DFT results

PET-OMat-S (machine-learned potential) gives Ge2SeTe (space group Cm) (Cm order with 50% unlike pairs) a volume of 26.2 Å³ per atom.
Experiment gives TiN (Fm-3m) a volume of 9.49 Å³/atom (diffraction). GFN1-xTB (tight binding) gives rocksalt titanium mononitride a volume of 9.2 Å³ per atom.
PBE+D3(BJ) predicts that Hf2TiSe6 (space group R-3) has a volume of 23.0 Å³ per atom.
As measured, unstrained KSrVO4 (Pnma) has a volume of 15.30 Å³/atom (diffraction). DFT-PBE gives KSrVO4 (potassium strontium vanadate) (space group Pnma) (ε_biax = -3% in the (100) plane) a volume of 15.4 Å³ per atom.
DFT-r2SCAN predicts that Ti3W2Cu5 (space group P3m1) (at a pressure of 10 GPa) has a volume of 13.5 Å³ per atom.
Experiment gives YSe (Fm-3m) a volume of 23.19 Å³/atom (diffraction). DFT-PBEsol predicts that rocksalt yttrium monoselenide has a volume of 23.0 Å³ per atom.
DFT-r2SCAN predicts that SnSi7C8 (space group P3m1) has a volume of 11.0 Å³ per atom.
DFT-PBE gives HfZr2VN4 (space group Pmm2) (-1.2% uniaxial strain along [010]) a volume of 11.3 Å³ per atom.
SevenNet-0 (machine-learned potential) gives Sr2HfTiO6 (space group Amm2) (ε_biax = -2% in the (001) plane) a volume of 13.1 Å³ per atom.
DFT-PBE predicts that TiTa4NbC6 (space group Cm) (-1.5% [010] uniaxial strain) has a volume of 11.0 Å³ per atom.
DFT-PBE predicts that Lu4AlNbO10 (space group Cc) has a volume of 14.5 Å³ per atom.
revTPSS predicts that Pb4SnSe5 (space group I4/mmm) has a volume of 28.6 Å³ per atom.
SevenNet-0+D3(BJ) (machine-learned potential) predicts that Al4TeSeS2 (space group R3m) has a volume of 23.9 Å³ per atom.
As measured, W (Im-3m) has a volume of 15.85 Å³/atom (diffraction). rSCAN gives W (tungsten) (space group Im-3m) a volume of 15.7 Å³ per atom.
MACE-MPA-0 (machine-learned potential) predicts that Mg2Cd3O5 (space group I-4m2) has a volume of 14.9 Å³ per atom.
vdW-DF-cx predicts that Sr2TiNbO6 (space group P4/mmm) has a volume of 12.5 Å³ per atom.
DFT-PBEsol predicts that Ba2SrTi3O9 (space group Cm) (ε_biax = +2.25% in the (001) plane) has a volume of 12.8 Å³ per atom.
MS2 gives ScPb2NbO6 (space group Amm2) (ε_biax = -1% in the (001) plane) a volume of 13.8 Å³ per atom.
In the lab, Li (Im-3m) shows a volume of 21.63 Å³/atom (293 K, diffraction). r2SCAN+D3(BJ) predicts that body-centered cubic metallic lithium has a volume of 20.2 Å³ per atom.
DFT (LDA) predicts that ZrTiN2 (space group P4/mmm) has a volume of 10.5 Å³ per atom.
MACE-MPA-0 (machine-learned potential) predicts that RuAs (ruthenium arsenide) (space group P63/mmc) has a volume of 16.1 Å³ per atom.
DFT-r2SCAN gives GaAl5PAs5 (space group Cm) a volume of 22.4 Å³ per atom.
rev-vdW-DF2 gives PbC2O4 (lead oxalate) (space group P-1) a volume of 13.2 Å³ per atom.
rigid-ion Morse (force field) gives Mg3ZnSn2O8 (space group R-3m) (+0.8% [0001] uniaxial strain) a volume of 11.6 Å³ per atom.